DFT results

CsLiCl2 (P4/nmm) / r²SCAN+rVV10 / bulk modulus: 22 GPa
La6N5F (C2/m) / r²SCAN / bulk modulus: 117 GPa
ThGeTe (I4/mmm) / r²SCAN+rVV10 / bulk modulus: 82 GPa
ZnMo2O4 (Fd-3m) / r²SCAN+U / bulk modulus: 169 GPa
Nb7S12 (C2/m) / r²SCAN+rVV10 / bulk modulus: 66 GPa
Cu3TiS4 (I-42m) / r²SCAN / bulk modulus: 85 GPa
SrCo(PO4)2 (C2/m) / r²SCAN+U / bulk modulus: 85 GPa
ZnBeTe2 (R3m) / r²SCAN+rVV10 / bulk modulus: 56 GPa
Y2AgGe2 (P4/mbm) / r²SCAN / bulk modulus: 84 GPa
Hf2ZrCoCu2Al3 (Amm2) / r²SCAN / bulk modulus: 144 GPa
MnCuAuZn (F-43m) / r²SCAN / bulk modulus: 126 GPa
ThAl3 (P63/mmc) / r²SCAN / bulk modulus: 89 GPa
La2Ru3Zn (R-3m) / r²SCAN / bulk modulus: 122 GPa
half-Heusler ZrIrSb / r²SCAN / bulk modulus: 162 GPa
MgMn2V4O12 (C2) / r²SCAN+U / bulk modulus: 83 GPa
Mg3Ir (P6_3/mmc) / r²SCAN / bulk modulus: 83 GPa
Hf2Zr2N3 (C2/m) / r²SCAN / bulk modulus: 219 GPa
Sc3Te2Se (C2/m) / r²SCAN / bulk modulus: 71 GPa
PdSn4 (P4/nbm) / r²SCAN / bulk modulus: 62 GPa; vs lab value: PdSn4 (Ccce): bulk modulus = 89 GPa (powder)
BaPdP (P213) / r²SCAN / bulk modulus: 73 GPa
AuGe3Te4 (Amm2) / r²SCAN+rVV10 / bulk modulus: 59 GPa
Mg3Zr12Ti (P4/mmm) / r²SCAN / bulk modulus: 84 GPa
Mg2TaN3 (Cmc21) / r²SCAN / bulk modulus: 130 GPa
silver bismuth telluride (R-3m) / r²SCAN+rVV10 / bulk modulus: 56 GPa